When NiMoO3 in R-3 is calculated with PET-OMat-S (machine-learned potential) (remark: doubtful: it relaxed to a cell whose proportions differ from the given one's by over 8%), the volume per atom is 11.2 Å^3/atom.
In the lab, GaSe (P63/mmc) shows a volume of 24.24 Å³/atom (diffraction). When gamma′-GaSe is calculated with PET-OMat-S+D3(BJ) (machine-learned potential), the volume per atom is 24.6 Å^3/atom.
When Ba2PtAu in Amm2 is calculated with PBEsol, the volume per atom is 29.9 Å^3/atom.
We ran PBEsol on BaIr2Co in R3m and found that its volume per atom is 22.1 Å^3/atom.
When OsAu5 in Cmmm is calculated with r²SCAN+rVV10, the volume per atom is 16.6 Å^3/atom.
When MoNi3Al2 in P4/mmm is calculated with HSE06, the volume per atom is 12.0 Å^3/atom.
When In3GaSb4 in R3m is calculated with r2SCAN, the volume per atom is 33.6 Å^3/atom.
We ran PET-OMat-S (machine-learned potential) on BaPtSn2Si in I4mm and found that its volume per atom is 24.9 Å^3/atom.
We ran HSE06 on Ba2Ca8ZnCd in I4/mmm and found that its volume per atom is 41.4 Å^3/atom.
We ran PET-OMat-S (machine-learned potential) on Ti3Pt3Pb2Si in P3m1 and found that its volume per atom is 19.8 Å^3/atom.
We ran HSE06 on SrCaAu2Zn in Imm2 and found that its volume per atom is 25.2 Å^3/atom.
We ran r²SCAN+rVV10 on NbCuNi6 in Cmmm and found that its volume per atom is 11.3 Å^3/atom.
When In2Ga2SeS3 in Pm is calculated with HSE06, the volume per atom is 30.1 Å^3/atom.
When Pb2TeSe6 in C2/m is calculated with r2SCAN, the volume per atom is 28.5 Å^3/atom.
We ran r2SCAN on Hf3ZrPd2 in P4mm and found that its volume per atom is 19.5 Å^3/atom.
We ran MS-B86bl on TiTaNbC3 in P-3m1 and found that its volume per atom is 10.8 Å^3/atom.
We ran HSE06 on Ge2SnTe2S2 in Cm and found that its volume per atom is 26.4 Å^3/atom.
Experiment gives Se (R-3) a volume of 27.51 Å³/atom (diffraction). We ran r²SCAN+D3(BJ) on Se in R-3 and found that its volume per atom is 27.3 Å^3/atom.
When Cr3MnSn2 in P4mm is calculated with rSCAN, the volume per atom is 14.0 Å^3/atom.
We ran r2SCAN on Hf2Sn in P6_3/mmc and found that its volume per atom is 21.3 Å^3/atom.
We ran MACE-MPA-0 (machine-learned potential) on TiRh4Al3 in I4/mmm and found that its volume per atom is 13.9 Å^3/atom.
As measured, ZnSnF6 (R-3) has a volume of 13.55 Å³/atom (diffraction). When ZnSnF6 in R-3 is calculated with r2SCAN, the volume per atom is 13.3 Å^3/atom.
When Pb2CaSbBr2Cl in P4/mmm is calculated with LDA, the volume per atom is 31.8 Å^3/atom.
When NaAg3ZrSe4 in P-43m is calculated with LDA, the volume per atom is 26.2 Å^3/atom.
We ran r2SCAN on Rh3PtGa2 in P2/m ((001)-plane biaxial strain: +3%) and found that its volume per atom is 14.4 Å^3/atom.
When MgCu2Zn4 in I4/mmm is calculated with PET-OMAD-S (machine-learned potential), the volume per atom is 14.0 Å^3/atom.
When MoGeSi in Fdd2 is calculated with r2SCAN, the volume per atom is 14.2 Å^3/atom.
When Ba4LiAg3P4 in Imm2 is calculated with r2SCAN, the volume per atom is 26.0 Å^3/atom.
When NbIrCo2 in P4/mmm is calculated with HSE06, the volume per atom is 12.7 Å^3/atom.
We ran PET-MAD-S 1.6 (machine-learned potential) on V2WMo in Fm-3m (pressurized to 6 GPa) and found that its volume per atom is 14.1 Å^3/atom.
We ran AM05 on Mg3Hf4Zr2 in P-1 and found that its volume per atom is 22.2 Å^3/atom.
When ZrS2 in R-3m ((0001)-plane biaxial strain: +2%) is calculated with MACE-MPA-0+D3(BJ) (machine-learned potential), the volume per atom is 23.0 Å^3/atom.